Simulation summary

According to HSE06, Cl substituting for S in Cs2PdS2 (space group Immm) (1 in 14) has a calculated widest DOS gap near the Fermi level EF of 1.371 eV, a calculated occupied-unoccupied gap of 1.371 eV, a total magnetic moment per cell of 1 μ_B and a max. atomic spin moment ms of 0.556 μ_B. According to PBEsol, BiCs₂I₆In (space group R3̄, #148) (remark: without LO-TO splitting) has a highest optical phonon frequency at Γ of 111 cm^-1. At the HSE06 level, C₇NTa₄Ti₄ (space group C2/m, #12) (near configuration) shows an average DOS within approximately ±0.4 eV of the Fermi level of 0.235 states/eV per atom. At the PBEsol level, BaK₄O₁₂U₃ (space group Im3̄m, #229) shows an a of 8.785 Å. Experimentally, BaK4O12U3 (Im-3m) has a = 8.723 Å (diffraction). According to r2SCAN, AuCu₄ (space group Immm, #71) has an average DOS within approximately ±0.2 eV of the Fermi level of 0.282 states/eV per atom. According to HSE06, a neutral Ag vacancy in MgAgF4 (space group P21/c) (24-atom cell, from the pure elements) (remark: doubtful: it includes the strain energy of another functional's geometry) has a ΔEf of 2.45 eV. At the HSE06 level, N substituting for O in AmO2 (space group Fm-3m) (1 in 16) shows a total magnetic moment per cell of 39 μ_B and a max. atomic spin moment ms of 4.820 μ_B. According to PBEsol, the (100) surface of CdTe (space group Pmmn) (11.5 Å film) has a surface energy of 0.24 J/m2. At the r2SCAN+SOC level, the (110) surface plane of ordered W₀.₄Mo₀.₆ (space group I4/mmm, #139) (4.4 Å thick layer) shows an average DOS within approximately ±0.2 eV of the Fermi level of 0.936 states/eV per atom. According to HSE06, the (112̄0) surface plane of ordered Mg₀.₂Cd₀.₈S (space group R3m, #160) (4.1 Å thick layer) has a conduction band minimum below the vacuum level of 3.39 eV. At the AM05 level, SSb₂Sc₃ (space group P3̄m1, #164) shows an average DOS within approximately ±0.4 eV of the Fermi level of 0.372 states/eV per atom. At the PBEsol level, Al₃Mo₂O₁₂W (space group C2/m, #12) (remark: doubtful: the cells may differ in a second way, such as a distortion that only some of them made, so their differences needn't come from the stated change) shows an average DOS within approximately ±0.4 eV of the Fermi level of 0.171 states/eV per atom and an E_mix (ref. WAlO₄ and MoAlO₄, both Cmmm) of -30.86 meV atom⁻¹. At the r2SCAN+SOC level, neutral v_Pd (site 5 of 5) in In₃Pd₁₂Sn (space group P4/mmm, #123) (32-atom supercell, elemental reference states) (remark: doubtful: it includes the strain energy of another functional's geometry) shows a ΔEf of 1.06 eV. According to LDA, Au_Y (site 4 of 4) in Ba₃O₉Y₄ (space group R3, #146) (25% Au doping) has a total magnetic moment per cell of 2 μ_B and a max. atomic spin moment ms of 0.770 μ_B. At the HISS level, the (110) surface of RhCoZnSn (space group F-43m) (4.3 Å film) (remark: doubtful: it includes the strain energy of another functional's geometry) shows a surface energy of 1.19 J/m2. At the MS-B86bl level, W_Al in CsCl-type AlRu (1 out of 16) shows an average DOS within approximately ±0.4 eV of the Fermi level of 0.689 states/eV per atom. At the OFR2 level, MoTa₁₂W₅ (space group P1̄, #2) (near configuration) shows an average DOS within approximately ±0.4 eV of the Fermi level of 0.956 states/eV per atom. According to HSE06, ordered Y₂Ru₃Si₀.₅Ge₄.₅ (space group P1, #1) (large pair separation) has a calculated occupied-unoccupied gap of 0.000 eV. At the HSE12s+SOC level, a (100) thin film of GeO₄Ti (approximately 9 Å thick, indexed in the unit cell of the ordered structure) shows a conduction band minimum below the vacuum level of 3.85 eV. At the HSE06 level, the (100) surface plane of SnTiZr (space group P4/nmm, #129) (9.9 Å thick layer) (remark: doubtful: it includes the strain energy of another functional's geometry) shows a surface energy of 1.99 J/m2. According to HSE06, the (101̄0) surface plane of Al₃Ca₃Ge₂Pd (space group P6̄2m, #189) (18.0 Å thick layer) has a calculated band gap Eg of 0.00 eV. According to MS-PBEl, Ca₂FeO₆Sr (space group I4/m, #87) (remark: doubtful) has a magnetization M of 0.40 μ_B/atom. At the DD-r2SCANH level, neutral v_In (site 1 of 2) in ordered Sc₀.₃₇₅In₀.₂₅Al₀.₃₇₅N (space group P3m1, #156) (periodic cell with 48 atoms) shows a calculated occupied-unoccupied gap of 1.032 eV, a total magnetic moment per cell of 3 μ_B and a max. atomic spin moment ms of 0.786 μ_B. According to r2SCAN, neutral Oᵢ in LuNaO₈Pd₆ (space group Pm3̄, #200) (periodic cell with 32 atoms) has a largest host-atom relaxation distance of 0.775 Å. At the r2SCAN+rVV10 level, Re_Mo in Mo₂S₈WZr (space group P6̄m2, #187) (1 out of 6) shows a substitution energy of 1.68 eV. At the optB86b-vdW level, neutral In_Bi (site 1 of 2) in BiInNi₂ (space group P6̄m2, #187) (periodic cell with 36 atoms) shows an average DOS within approximately ±0.4 eV of the Fermi level of 0.653 states/eV per atom. At the r2SCAN level, In6Ga12As3Bi2Sb13 (space group P31m) (middle pair) shows an a of 7.586 Å, a cell length c of 21.80 Å and a minimum Bi–Bi separation of 7.116 Å. At the HSE06 level, Si_Al (site 1 of 2) in defect chalcopyrite Al₂HgS₄ (1 out of 10) shows a substitution energy of 2.86 eV. According to mBEEF, the (001) surface plane of C₂RhU₂ (space group I4/mmm, #139) (6.2 Å thick layer) has a calculated band gap Eg of 0.00 eV. In the lab, bulk C2RhU2 (I4/mmm) shows a band gap of 0 eV (a metal, no gap). At the SG4 level, Cd substituting for Pd in V2CoPd (space group P4/mmm) (1 in 8) (remark: doubtful: it includes the strain energy of another functional's geometry) shows a substitution energy of 1.26 eV. According to HSE06, Cd_Ti (next to 9 Pd and 5 Ti) in Pd₅Ti₃ (space group P4/mmm, #123) (16.7% Cd doping) has an average DOS within approximately ±0.4 eV of the Fermi level of 0.456 states/eV per atom. At the rev-vdW-DF2 level, Mo₆NbW₃ (space group P2₁/m, #11) shows an average DOS within approximately ±0.4 eV of the Fermi level of 0.532 states/eV per atom.